Simulation summary

## BaPbCr2O5 [P2]
r2SCAN+U results
volume: 15.2 Å³ per atom

## rocksalt ScSb
r2SCAN+rVV10 results
volume: 25.1 Å³ per atom
expt.: volume 25.05 Å³/atom (diffraction)

## BaMgP2 [Pnma], (011) surface
r2SCAN+rVV10 results
ionization potential: 2.43 eV

## Cu2Mo2Te5 [P21/m]
r2SCAN+rVV10 results
density: 7.60 g/cm³
energy above competing phases: 94 meV/atom
cohesive energy: 3.78 eV/atom
states at Fermi level: 0.34 per eV per atom

## In2W2O5 [Immm]
DFT-r2SCAN results
volume: 14.4 Å³ per atom

## Ga [Fm-3m]
DFT-r2SCAN results
net moment: 0.00 μB per atom

## Be2Co(BO3)2 [R-3]
r2SCAN+U+rVV10 results
bulk modulus: 89 GPa

## BaCo2O3 [I41/amd]
DFT-r2SCAN results
shear modulus: 32 GPa
Young's modulus: 87 GPa

## FeScRuO5 [P21/c]
r2SCAN+U results
volume: 10.3 Å³ per atom

## CuSiF6 [P-1]
r2SCAN+U results
density: 3.93 g/cm³
energy above competing phases: -7 meV/atom

## Ba2GaO3 [P-1]
DFT-r2SCAN results
volume: 20.2 Å³ per atom

## YCoGe2 [Cmcm]
DFT-r2SCAN results
energy of formation: -0.61 eV per atom

## Rh3Sn [Pmmn]
DFT-r2SCAN results
shear modulus: 70 GPa
Young's modulus: 189 GPa

## ZnSn2SiO5 [P1]
r2SCAN+rVV10 results
density: 4.99 g/cm³
energy above competing phases: 67 meV/atom
cohesive energy: 5.06 eV/atom

## ZnGa2TiO6 [P21/c]
DFT-r2SCAN results
volume: 10.8 Å³ per atom

## MnIrAl [I4/mmm]
DFT-r2SCAN results
net moment: 0.00 μB per atom